r²SCAN run on NbWMo (C2/m), at 4 GPa finished: lattice constant a = 9.556 Å, lattice constant b = 4.501 Å, lattice constant c = 5.534 Å, density = 12.74 g/cm³, mean distance to the nearest neighbour = 2.743 Å, shortest distance from Mo to its first shell of neighbours = 2.733 Å
GGA-PBEsol run on CoFeNd2O6 (#123), at 15 GPa finished: lattice constant a = 3.680 Å, lattice constant c = 7.294 Å, density = 8.393 g/cm³, mean distance to the nearest neighbour = 1.975 Å, shortest distance from Fe to its first shell of neighbours = 1.833 Å, longest distance from Fe to its first shell of neighbours = 1.840 Å
GGA-PBEsol run on In2AlN3 (#36) finished: lattice constant a = 10.19 Å, lattice constant b = 5.864 Å, lattice constant c = 5.446 Å, density = 6.095 g/cm³, mean distance to the nearest neighbour = 1.981 Å
r²SCAN run on C13H11Br2N2Sb (#8) (remark: doubtful: two programs disagree under PBEsol) finished: lattice constant a = 8.018 Å, lattice constant c = 5.747 Å; vs expt.: a = 7.781, b = 16.546, c = 5.573 Å (single crystal, 120 K, single-crystal X-ray diffraction, on the paper's own axes)
GGA-PBEsol run on SnMn3 (#194), at 4 GPa finished: lattice constant a = 5.326 Å, lattice constant c = 4.220 Å, density = 9.083 g/cm³, mean distance to the nearest neighbour = 2.483 Å, shortest distance from Sn to its first shell of neighbours = 2.667 Å, longest distance from Sn to its first shell of neighbours = 2.695 Å
GGA-PBEsol run on Cu5AgNi2 (#12), +2% biaxial strain in the (010) plane finished: lattice constant a = 17.04 Å, lattice constant b = 2.528 Å, lattice constant c = 4.489 Å, density = 9.355 g/cm³, mean distance to the nearest neighbour = 2.500 Å, shortest distance from Cu to its first shell of neighbours = 2.482 Å
HSE06 run on VCsBr6 (#216) finished: lattice constant a = 10.88 Å, density = 3.420 g/cm³, mean distance to the nearest neighbour = 2.600 Å
GGA-PBEsol run on ReK2F6 (#164) finished: lattice constant a = 5.841 Å, lattice constant c = 4.547 Å, density = 4.677 g/cm³, mean distance to the nearest neighbour = 2.140 Å; vs expt.: a = 5.879, c = 4.611 Å (diffraction)
GGA-PBEsol run on Ba2CrNbO6 (Fm-3m) (remark: not the ground state) finished: lattice constant a = 7.987 Å, density = 6.721 g/cm³, mean distance to the nearest neighbour = 2.162 Å, shortest distance from Ba to its first shell of neighbours = 2.824 Å, longest distance from Ba to its first shell of neighbours = 2.824 Å; vs expt.: a = 8.055 Å (powder, Rietveld refinement)
r²SCAN run on TaNbMo2 (Pmmm), -3% biaxial strain in the (010) plane finished: lattice constant a = 3.120 Å, lattice constant b = 4.625 Å, lattice constant c = 4.500 Å, density = 11.91 g/cm³, mean distance to the nearest neighbour = 2.738 Å, shortest distance from Nb to its first shell of neighbours = 2.738 Å
r²SCAN run on V5Nb (#65) finished: lattice constant a = 4.294 Å, lattice constant b = 12.99 Å, lattice constant c = 3.035 Å, density = 6.821 g/cm³, mean distance to the nearest neighbour = 2.547 Å, shortest distance from Nb to its first shell of neighbours = 2.629 Å
r²SCAN run on PtTi2ZrSi4 (#6) finished: lattice constant a = 4.904 Å, lattice constant b = 3.694 Å, lattice constant c = 7.096 Å, density = 6.387 g/cm³, mean distance to the nearest neighbour = 2.466 Å, β of the conventional cell = 90.36 °
HSE06+D3 run on N (#194), at 1 GPa finished: lattice constant a = 3.466 Å, density = 1.257 g/cm³, mean distance to the nearest neighbour = 1.102 Å, shortest distance from N to its first shell of neighbours = 1.102 Å, longest distance from N to its first shell of neighbours = 1.102 Å, change in volume = -14.43 %; vs expt.: N (hcp, P63/mmc) at ambient pressure: a = 4.05 Å; N2 (β, hcp, P63/mmc) at ambient pressure: density = 0.995 g/cm³ (39 K, X-ray diffraction)
r²SCAN run on Sn3AuPd5 (#193), at 7.5 GPa finished: lattice constant a = 7.846 Å, lattice constant c = 5.535 Å, density = 12.21 g/cm³, mean distance to the nearest neighbour = 2.653 Å, shortest distance from Pd to its first shell of neighbours = 2.598 Å, longest distance from Pd to its first shell of neighbours = 3.072 Å
GGA-PBEsol run on PdCoFe2 (#65), +0.5% biaxial strain in the (001) plane finished: lattice constant a = 5.604 Å, lattice constant b = 12.86 Å, lattice constant c = 2.703 Å, density = 9.449 g/cm³, mean distance to the nearest neighbour = 2.434 Å, shortest distance from Pd to its first shell of neighbours = 2.603 Å
r2SCAN+D3(BJ) run on C7H5Br2NO2 (#2), +2% uniaxial strain along [010] finished: lattice constant a = 4.233 Å, lattice constant b = 8.847 Å, lattice constant c = 11.74 Å, density = 2.371 g/cm³, mean distance to the nearest neighbour = 1.238 Å, shortest distance from Br to its first shell of neighbours = 1.893 Å; vs expt.: C7H5Br2NO2 (P-1): a = 4.259, b = 8.674, c = 12.083 Å (single crystal, 293 K, single-crystal X-ray diffraction, on the paper's own axes)
r²SCAN run on SrPtGe3 (I4mm) finished: lattice constant a = 4.514 Å, lattice constant c = 10.11 Å, density = 8.071 g/cm³, mean distance to the nearest neighbour = 2.665 Å; vs expt.: a = 4.486, c = 10.136 Å (BaNiSn3 type, powder, X-ray Rietveld refinement)
r²SCAN run on CoVGe2 (#129), +1% biaxial strain in the (001) plane finished: lattice constant a = 3.667 Å, lattice constant c = 8.099 Å, density = 7.782 g/cm³, mean distance to the nearest neighbour = 2.480 Å, shortest distance from Co to its first shell of neighbours = 2.326 Å, longest distance from Co to its first shell of neighbours = 2.783 Å
GGA-PBEsol run on Fe5B2Si (#140) finished: lattice constant a = 5.465 Å, lattice constant c = 10.17 Å, density = 7.194 g/cm³, mean distance to the nearest neighbour = 2.092 Å; vs expt.: a = 5.54, c = 10.32 Å (Cr5B3 type)
r²SCAN run on Pb3SeTe2 (Cmmm), at 2 GPa finished: lattice constant a = 5.599 Å, lattice constant b = 16.32 Å, lattice constant c = 3.808 Å, density = 9.121 g/cm³, mean distance to the nearest neighbour = 3.236 Å, shortest distance from Pb to its first shell of neighbours = 3.159 Å
r²SCAN run on Ni2CoRu5 (#139), at 4 GPa finished: lattice constant a = 5.209 Å, lattice constant c = 7.314 Å, density = 11.41 g/cm³, mean distance to the nearest neighbour = 2.595 Å, shortest distance from Ni to its first shell of neighbours = 2.595 Å, longest distance from Ni to its first shell of neighbours = 2.604 Å
r²SCAN run on H-type La2Si2O7 (P-1), -0.8% uniaxial strain along [010] finished: lattice constant a = 6.828 Å, lattice constant b = 6.820 Å, lattice constant c = 12.54 Å, density = 5.119 g/cm³, mean distance to the nearest neighbour = 1.764 Å, shortest distance from O to its first shell of neighbours = 1.598 Å; vs expt.: La2Si2O7 (P-1): a = 6.811, b = 6.866, c = 12.502 Å (single crystal, single-crystal diffraction, on the paper's own axes); unstrained La2Si2O7 (monoclinic, P21/c): density = 4.85 g/cm³
HSE06 run on wurtzite MgTe, -4.5% uniaxial strain along [11-20] finished: lattice constant a = 4.586 Å, lattice constant c = 7.513 Å, density = 3.813 g/cm³, mean distance to the nearest neighbour = 2.772 Å, shortest distance from Te to its first shell of neighbours = 2.772 Å, longest distance from Te to its first shell of neighbours = 2.795 Å; vs expt.: unstrained MgTe (P63mc): a = 4.54, c = 7.395 Å; unstrained MgTe (wurtzite, P63mc): density = 3.85 g/cm³
r²SCAN run on NbTa3 (#63) finished: lattice constant a = 6.629 Å, lattice constant b = 9.336 Å, lattice constant c = 4.675 Å, density = 14.59 g/cm³, mean distance to the nearest neighbour = 2.848 Å
r2SCAN+rVV10 run on SnReSe4 (P2/m) finished: lattice constant a = 5.684 Å, lattice constant b = 3.701 Å, lattice constant c = 6.743 Å, density = 7.270 g/cm³, mean distance to the nearest neighbour = 2.562 Å, β of the conventional cell = 91.36 °
r²SCAN run on SnHfO4 (#31), +3% uniaxial strain along [001] finished: lattice constant a = 3.192 Å, lattice constant b = 9.410 Å, lattice constant c = 4.940 Å, density = 8.085 g/cm³, mean distance to the nearest neighbour = 2.075 Å, shortest distance from O to its first shell of neighbours = 2.073 Å
r²SCAN run on GaPt2Mg2 (#71) finished: lattice constant a = 4.068 Å, lattice constant b = 5.514 Å, lattice constant c = 7.695 Å, density = 9.784 g/cm³, mean distance to the nearest neighbour = 2.600 Å
r²SCAN run on Ga8LaSr (#12), +0.5% biaxial strain in the (001) plane finished: lattice constant a = 11.34 Å, lattice constant b = 4.487 Å, lattice constant c = 8.890 Å, density = 6.270 g/cm³, mean distance to the nearest neighbour = 2.715 Å, shortest distance from Ga to its first shell of neighbours = 2.498 Å
r²SCAN run on Zn4CoHf5 (#123) finished: lattice constant a = 3.230 Å, lattice constant c = 16.45 Å, density = 11.73 g/cm³, mean distance to the nearest neighbour = 2.803 Å
r²SCAN run on Mn7LaO12 (#204), at 6 GPa finished: lattice constant a = 7.394 Å, density = 5.878 g/cm³, mean distance to the nearest neighbour = 1.972 Å, shortest distance from La to its first shell of neighbours = 2.632 Å, longest distance from La to its first shell of neighbours = 2.632 Å, change in volume = -2.701 %
r²SCAN run on Sn4Au5AgSb4 (#2), at 4 GPa finished: lattice constant a = 6.709 Å, lattice constant b = 6.703 Å, lattice constant c = 8.375 Å, density = 10.46 g/cm³, mean distance to the nearest neighbour = 2.717 Å, shortest distance from Sb to its first shell of neighbours = 2.681 Å
r²SCAN run on PtPdGe (#186) finished: lattice constant a = 4.091 Å, lattice constant c = 6.631 Å, density = 12.93 g/cm³, mean distance to the nearest neighbour = 2.508 Å, shortest distance from Pt to its first shell of neighbours = 2.487 Å, longest distance from Pt to its first shell of neighbours = 2.931 Å